Calculated properties

Ge2O6Ti in C2/c, No. 15 by DFT (r2SCAN) -> density ρ 4.15 g/cc, formation energy with respect to competing phases 51 meV atom⁻¹, cohesive energy Ec 5.55 eV per atom
Ca2Ge4Mg3Pb2S16Tl2 in I-42d, No. 122 by DFT (r2SCAN) -> r2SCAN Boltzmann-transport lattice thermal conductivity κl along the best-conducting direction at 300 K 0.59 W/(m K)
BaMg2P2 in P-3m1, No. 164, temperature: 300, grain: 50, mass of: Ba, mass: 226.0 by Boltzmann equation in PET-MAD, on a structure that the potential relaxed and DFT didn't, with Ba's mass set to 226 -> relative coherence contribution to the lattice thermal conductivity at 300 K (BTE, machine-learned potential, mass of one element modified) 1.29 %, 4ph share of the total scattering rate of heat-carrying phonons at 300 K (phonon BTE with an ML potential, mass substitution on one element) 5.0 %, phonon mean free path at 50% cumulative lattice thermal conductivity at 300 K (BTE, machine-learning potential, one element's mass changed) 63.6 nm, a-axis lattice thermal conductivity at 300 K (BTE, machine-learned potential, atomic mass of one element modified) 6.96 W/(m K), b-axis lattice thermal conductivity κ_lat at 300 K with mass substitution on one element (machine-learned interatomic potential, phonon BTE) 6.96 W/(m K), c-axis lattice thermal conductivity κl at T = 300 K from Boltzmann transport with a machine-learning force field (MLFF) and a modified mass for one atomic species 4.80 W/(m K)
BGe2Os3Sc3(010) surface in Pnma, No. 62 by DFT (r2SCAN) -> vacuum work function 4.04 eV
TlBi3Te2 in P-3m1 by r²SCAN+rVV10 -> ΔEf -0.16 eV per atom
Ge2SnTe3 in P3m1, No. 156 by r²SCAN+rVV10 -> cutoff MFP giving half of the total lattice thermal conductivity at 300 K by the BTE with the r2SCAN meta-GGA 9.8 nm, four-phonon scattering fraction for heat-carrying modes at 300 K from the Boltzmann transport equation with r2SCAN 18.0 %
As2Zn in P4_12_12, No. 92 by hybrid DFT (HSE06) -> computed direct gap Eg^dir 1.84 eV [expt.: As2Zn (monoclinic, P21/c): band gap 1.05 eV (exciton optical spectroscopy)]
GaP in Pnnm, No. 58, temperature: 300, bands: hse06, carriers: holes, doping: 19 by r²SCAN's bands fitted to HSE06's (with spin-orbit coupling) -> band-gap energy of the bands employed, from HSE06 with spin-orbit coupling (SOC) 2.13 eV
K2Mg2Zn15(01-12) surface in R-3m, No. 166 by DFT (r2SCAN) -> vacuum work function 3.08 eV
CMoNRe3 in P3m1, No. 156 by r²SCAN, with independent particles -> extinction coefficient κ of the film at a wavelength of 365 nm 2.94, n_film(365 nm) 4.24
Cu2GeSb in P-6m2, No. 187 by DFT (r2SCAN) -> density ρ 7.69 g/cc, formation energy with respect to competing phases 92 meV atom⁻¹, cohesive energy Ec 3.46 eV per atom, total DOS at the Fermi energy 0.35 per eV per atom
Ag2CaO12Sc2SiV2 in I4_1/acd, No. 142 by DFT (r2SCAN) -> computed electronic band gap 2.35 eV
N2V3 in R-3c, No. 167 by DFT (r2SCAN) -> modulus of rigidity (G) 137 GPa, modulus of elasticity 357 GPa
Li2Se4W in I-4, No. 82 by DD-r²SCANH with spin-orbit coupling -> computed electronic band gap 2.41 eV
Al6MoO12 in R-3, No. 148 by hybrid DFT (HSE06) -> computed electronic band gap 3.43 eV
NiCo2Se4 in Fd-3m by DFT (r2SCAN) -> average volume per atom 16.9 Å³/atom
N3TaTi4 in R-3m, No. 166 by DFT (r2SCAN) -> B0 234 GPa
FeB2 in P6/mmm by DFT (r2SCAN) -> average volume per atom 8.1 Å³/atom [expt.: volume 8.12 Å³/atom (diffraction)]
Ca3GeTe4 in R3m, No. 160 by r²SCAN+rVV10 -> density ρ 4.64 g/cc, formation energy with respect to competing phases 26 meV atom⁻¹, cohesive energy Ec 4.03 eV per atom
CuLiSc2 in F-43m, No. 216 by r²SCAN, from the optical spectrum -> plasma frequency ωp of the free electrons 1.71 eV
GeLi(101) surface in P4/mmm, No. 123 by DFT (r2SCAN) -> vacuum work function 3.87 eV
Ba4Br6Fe4Hf2O16PbSr4 in P2/m, No. 10 by HSE06 with spin-orbit coupling where it matters, averaged at 300 K, over all directions (remark: without spin-orbit coupling) -> average hole effective mass (HSE06) 1.48 m0
Ru2SiV(111) surface in P4/mmm, No. 123 by DFT (r2SCAN) -> vacuum work function 4.16 eV
α-Ba2F8Zr by hybrid DFT (HSE06) -> computed direct gap Eg^dir 8.49 eV
BaMg3O12TlV3 in C2/c, No. 15 by DFT (r2SCAN) -> B0 100 GPa
Hf2O6Ti in P4_2/mnm, No. 136 by r²SCAN+U -> B0 229 GPa
AgMgAuSiTe4 in I-4, temperature: 600, bands: hse06, carriers: electrons, doping: 19 by r²SCAN's bands fitted to HSE06's (with spin-orbit coupling) -> band-gap energy of the bands employed, from HSE06 with spin-orbit coupling (SOC) 1.24 eV
Al4As7Ga2LiSn in P3m1, No. 156 by hybrid DFT (HSE06) -> computed direct gap Eg^dir 1.39 eV
AgSbSe4Zn in I-4, No. 82, temperature: 300 by Boltzmann equation in PET-MAD, on a structure that the potential relaxed and DFT didn't -> wave-like tunneling fraction of κL at 300 K from the Boltzmann transport equation with a machine learning potential 4.88 %, 4-phonon scattering normalised by total scattering for heat-transporting modes at 300 K (phonon Boltzmann equation, MLFF) 20.5 %, cutoff MFP giving half of the total lattice thermal conductivity at 300 K by the BTE with a machine-learned force field 46.2 nm, κph(300 K) along a from Boltzmann transport with a machine-learned force field 1.31 W/(m K), b-axis lattice thermal conductivity at 300 K (machine-learned interatomic potential, phonon BTE) 1.31 W/(m K), lattice thermal conductivity κL in the c direction at 300 K from the phonon BTE with a machine learning interatomic potential 1.55 W/(m K)
HfLi2MgN8Y2Zr3 in P1, No. 1 by DFT (r2SCAN) -> density ρ 5.74 g/cc, formation energy with respect to competing phases 149 meV atom⁻¹, cohesive energy Ec 5.97 eV per atom, total DOS at the Fermi energy 0.03 per eV per atom
GeInTe2(110) surface in P2_1/c, No. 14 by r²SCAN+rVV10 -> surface energy γ 0.19 J/m2
As3Ba4 in I-43d, No. 220 by DFT (LDA) -> ΔEf -1.12 eV per atom